Task: estimate the GW (G₀W₀@LDA) result for AgScF₄ [P4/mmm, No. 123] (pressure: 16 GPa).
Answer: calculated bandgap 4.81 eV

Q: What does GGA-PBE give for GeScSbTe4 [I-4m2] (+0.75% uniaxial strain along [001])?
A: The calculated bandgap is 0.00 eV.

Task: estimate the SCAN result for Pt3Cu [Pmmm] (+1.2% uniaxial strain along [001]).
Answer: calculated bandgap 0.00 eV

Task: estimate the r²SCAN result for cubic SrHfO₃ (pressure: 12 GPa).
Answer: calculated bandgap 4.46 eV
In experiments on SrHfO3 (cubic perovskite, Pm-3m) at ambient pressure, the band gap is 6.1 eV.

Q: What does DFT-LDA give for CdGa₂SnO₆ [P6̄m2, No. 187] (fixed CdIn₂SnO₆ cell)?
A: The calculated bandgap is 0.00 eV.

Task: estimate the DFT-LDA result for Cr₂NbMoN₄ [P3m1, No. 156].
Answer: calculated bandgap 0.00 eV

Task: estimate the GGA-PBE result for perovskite MgGeO3 [Pnma] (-3% uniaxial strain along [001]).
Answer: calculated bandgap 3.34 eV
As measured, unstrained MgGeO3 (Pbca) has an optical gap of 5.68 eV (polycrystal, 295 K, diffuse reflectance).

Task: estimate the GGA-PBEsol result for MoFeGa [I4mm] (+3.6% uniaxial strain along [001], other dimensions held) (remark: doubtful).
Answer: calculated bandgap 0.00 eV

Q: What does HSE06@PBE give for SnC [P6₃mc, No. 186]?
A: The calculated bandgap is 1.44 eV.

Q: What does r²SCAN+D4 give for LiSbO3 [R-3]?
A: The calculated bandgap is 3.79 eV.

Q: What does GGA-PBEsol give for SnMgSiGeN4 [Cm]?
A: The calculated bandgap is 0.91 eV.

Q: What does HSE06@PBE give for Zn₂HfPbO₆ [R3, No. 146]?
A: The calculated bandgap is 3.03 eV.

Q: What does GFN1-xTB (tight binding) give for GeSi₅N₈ [Pm, No. 6] (under uniaxial strain of -1.6% in the [100] direction)?
A: The calculated bandgap is 3.98 eV.

Task: estimate the PBE+D3(BJ) result for W₃ReS₈ [Pmm2, No. 25] (under uniaxial strain of -2.4% in the [001] direction).
Answer: calculated bandgap 0.00 eV

Q: What does GGA-PBEsol give for Ta₄OSe₇ [P3m1, No. 156]?
A: The calculated bandgap is 0.00 eV.

Task: estimate the rSCAN result for IrNiSi₂ [Pmn2₁, No. 31] ((001) biaxial strain, ε = -1.5%).
Answer: calculated bandgap 0.00 eV

Q: What does revTPSS give for SrScSn₂Si₂ [Amm2, No. 38] ((001) biaxial strain, ε = -0.5%)?
A: The calculated bandgap is 0.00 eV.

Q: What does GGA-PBEsol give for CaGa₂Si₂ [P4mm, No. 99]?
A: The calculated bandgap is 0.00 eV.

Q: What does revTPSS give for Hf₂CN [R3̄m, No. 166] ((112̄0) biaxial strain, ε = +1%)?
A: The calculated bandgap is 0.00 eV.

Q: What does DFT-LDA give for Ga4TeSe3 [P3m1] (remark: doubtful: the gap is so narrow that the bands may be crossed or inverted)?
A: The calculated bandgap is 0.10 eV.

Q: What does r²SCAN+D3(BJ) give for In2AlGaN4 [P3m1]?
A: The calculated bandgap is 1.02 eV.

Q: What does GGA-PBE give for HgSn₄S₅ [I4/mmm, No. 139]?
A: The calculated bandgap is 0.00 eV.

Task: estimate the HSE06@PBE result for Mg₃Cd₅O₈ [Pm, No. 6] (fixed Mg₃Zn₅O₈ cell).
Answer: calculated bandgap 1.95 eV

Task: estimate the HSE06@PBE result for Sn₅Ge₃O₈ [Cm, No. 8] (pressure: 1.5 GPa).
Answer: calculated bandgap 2.04 eV

Task: estimate the GGA-PBE result for In₅Ga₃P₈ [C2, No. 5].
Answer: calculated bandgap 0.29 eV

Task: estimate the HSE06@PBE result for cubic GaN.
Answer: calculated bandgap 2.74 eV
As measured, GaN (F-43m) has a band gap of 3.3 eV (zincblende, 0 K, direct).

Task: estimate the GGA-PBEsol result for L10 TiGa (under uniaxial strain of -1.2% in the [001] direction).
Answer: calculated bandgap 0.00 eV

Task: estimate the GW (G₀W₀@PBE) result for Al₂PAs [R3m, No. 160] (pressure: 2 GPa).
Answer: calculated bandgap 2.04 eV

Task: estimate the r²SCAN result for Ba₂SnTiO₆ [P4/mmm, No. 123] ((001) biaxial strain, ε = +1.6%).
Answer: calculated bandgap 2.77 eV

Q: What does GGA-PBE give for Li₂IrIn [F4̄3m, No. 216] (pressure: 5 GPa)?
A: The calculated bandgap is 0.00 eV.

Q: What does r²SCAN+rVV10 give for Fe2Co3Ni3 [P-4m2] (-2.4% biaxial strain in the (001) plane)?
A: The calculated bandgap is 0.00 eV.

Task: estimate the PBEsol+D3(BJ) result for β-MgCl₂.
Answer: calculated bandgap 5.58 eV
Experimentally, MgCl2 (R-3m) has a band gap of 9.2 eV.